Q: What does vdW-DF-cx give for GaNi2PtSc4 in R-3m?
A: The E_f is -0.7 eV atom⁻¹.

Task: estimate the BEEF-vdW result for Ga4In3P3Sb4 in R3m (under uniaxial strain of +2.25% in the [0001] direction).
Answer: calculated energy band gap 0.0 eV

Q: What does r²SCAN+D3(BJ) give for ReWMoNbSe8 in Pmm2 (biaxial ε∥ = +1.5%, (010) plane)?
A: The DOS near EF (about ±0.4 eV) is 0.387 states/eV per atom, the E_strained − E_unstrained is 5.793 meV/atom and the average in-plane stress (σxx + σyy)/2 (tensile > 0) is 3.001 GPa.

Task: estimate the GGA-PBEsol result for Zn2NiCo11Ru2 in I4/mmm.
Answer: lattice parameter along the a axis 5.004 angstrom, lattice constant c 14.01 angstrom, theoretical density 9.847 g/cm³, mean nearest-neighbour distance 2.481 angstrom, shortest bond length from Zn to its first coordination sphere 2.499 angstrom and longest Zn–X distance (X = first-shell neighbor) 2.502 angstrom

Task: estimate the sX-LDA result for C4H4Cl2 in P-1 (P = 1.5 GPa).
Answer: calculated lowest direct bandgap 3.103 eV

Q: What does HSE06 hybrid DFT give for HfAu3NaTe4 in P-43m?
A: The calculated energy band gap is 1.4 eV.

Q: What does PET-OMAD-S (machine-learned potential) give for KNaAl2Ge2 in P4mm (at 2 GPa) (remark: without LO-TO splitting)?
A: The maximum zone-center phonon frequency (no LO-TO splitting) is 329 1/cm.

Q: What does r2SCAN meta-GGA give for Ni2CoMo3Si3 in P3m1 (fixed Nb3CoNi2Si3 cell) (remark: doubtful)?
A: The DOS near EF (about ±0.2 eV) is 0.626 states/eV per atom.

Q: What does r2SCAN meta-GGA give for a 2D form of Pb2SSe (remark: doubtful)?
A: The EA is 2.7 eV.

Task: estimate the r2SCAN meta-GGA result for ZrPdF6 in R-3.
Answer: DOS near EF (about ±0.2 eV) 1.060 states/eV per atom

Q: What does PET-OMat-S (machine-learned potential) give for La6InSn2 in P-62m?
A: The volume per atom is 34 Å³ per atom.

When Ir2Bi2O7 (Fd-3m) is measured, the band gap is 0 eV (a metal, no gap).
Task: estimate the HSE06 hybrid DFT result for pyrochlore Ir2Bi2O7.
Answer: calculated energy band gap 0.0 eV

Q: What does EAM (force field) give for Mo6W in C2/m (biaxial ε∥ = +0.8%, (001) plane)?
A: The E_strained − E_unstrained is 2.817 meV/atom and the average in-plane stress (σxx + σyy)/2 (tensile > 0) is 3.589 GPa.

Task: estimate the DFT-LDA result for Na2H4InO4F in P4/nmm.
Answer: conduction-band effective mass 0.52 m₀

Task: estimate the GGA-PBEsol result for Hg3ZnS2Se2 in Cmm2 (-2% uniaxial strain along [100]).
Answer: E_strained − E_unstrained 1.699 meV/atom and stress along the uniaxial loading direction (positive for tension) -0.981 GPa

Q: What does HSE06 hybrid DFT give for TiV2Cr in Fm-3m?
A: The calculated energy band gap is 0.0 eV.